Calculated properties

Compound & Space group & Method & Remark & Volume [Å³ per atom] & measured \\
\hline
Ag5Pt & Pm & EAM (force field) & - & 16.5 & - \\
Al3Nb2 & C2/m & PBEsol & - & 16.4 & - \\
Sn8As6SeS & Immm & PBEsol & - & 23.6 & - \\
TiGeO4 & C2/m & r2SCAN+D3(BJ) & - & 10.8 & - \\
GeBi2Se4 & R3m & rev-vdW-DF2 & - & 27.2 & - \\
Ba3Lu4O9 & R32 & SevenNet-l3i5 (machine-learned potential) & - & 16.4 & Ba3Lu4O9 (R3): volume = 16.24 Å³/atom (diffraction) \\
Ni3Co4Ru & Pmm2 & PBEsol & - & 10.8 & - \\
dizirconium carbide (Zr2C) & P-3m1 & r²SCAN & - & 17.5 & - \\
yttrium monosilicide (YSi) & Cmcm & HISS+SOC & - & 21.6 & - \\
gamma-zirconium monohydride & - & PET-MAD-S 1.6 (machine-learned potential) & - & 13.2 & volume = 13.01 Å³/atom (diffraction) \\
Y3AsP2O12 & C222 & r²SCAN & - & 21.2 & - \\
Au4PtNiCd6 & I4/mmm & PET-OMat-S (machine-learned potential) & - & 18.4 & - \\
GaIn3AsPSb2 & Amm2 & WC & - & 29.1 & - \\
Ag2HPS4 & P1 & PET-OMat-S (machine-learned potential) & - & 21.0 & - \\
PdWSi & Pnma & r²SCAN & doubtful: it relaxed to a cell whose proportions differ from the given one's by over 8% & 14.5 & - \\
KAg2VO4 & I-42m & PBEsol & - & 14.8 & - \\